Computed values

formula, space group, theory, lattice thermal conductivity along a at 300 K by the Boltzmann equation in r2SCAN [W/(m K)], lattice thermal conductivity along b at 300 K by the Boltzmann equation in r2SCAN [W/(m K)], lattice thermal conductivity along c at 300 K by the Boltzmann equation in r2SCAN [W/(m K)], free path beyond which half of the heat is carried at 300 K by the Boltzmann equation in r2SCAN [nm], mean lattice thermal conductivity with one isotope of each element at 300 K by the Boltzmann equation in r2SCAN [W/(m K)], share of the heat-carrying phonons' scattering that is by four-phonon collisions at 300 K by the Boltzmann equation in r2SCAN [%], measured
NiSi₃P₄, I4̄2m, r²SCAN, 48.62, 48.62, 41.93, 228.1, 48.29, 4.5, "thermal conductivity 10 W/(m K) (polycrystal, 300 K, PPMS thermal transport option)"
Cu₂CdGeTe₂S₂, C2, r²SCAN, 3.75, 3.84, 3.82, 119.8, 3.78, 13.2, -